{"compound": "h-boron nitride", "system": "under biaxial strain of -4.5% in the (0001) plane, other dimensions fixed", "method": "r2SCAN+rVV10", "remark": "doubtful", "hole mass (harmonic mean over directions) [m_e]": 0.983}
{"compound": "metallic silver", "space_group": "Fm-3m, No. 225", "method": "DFT (PBE)", "mean Fermi velocity [10⁵ m/s]": 14.03, "shear modulus (Hill average) [GPa]": 28.93, "Young's modulus (Hill average) [GPa]": 78.64, "elastic constant C11 [GPa]": 113.9, "elastic constant C12 [GPa]": 82.72, "elastic constant C44 [GPa]": 43.75, "experimental value": "shear modulus = 27 GPa, Young's modulus = 83 GPa (bulk reference value), C11 = 124 GPa (single crystal, 300 K), C12 = 90.7 GPa (fcc, single crystal, 298 K), C44 = 46 GPa (fcc, single crystal)"}
{"compound": "ordered Sn₀.₃Si₀.₇", "space_group": "R3m, No. 160", "method": "GFN1-xTB (tight binding)", "volume [Å³ per atom]": 25}
{"compound": "MgGeSb₂", "space_group": "Pna2₁, No. 33", "method": "HSE06@PBE", "calculated smallest direct gap [eV]": 0.937}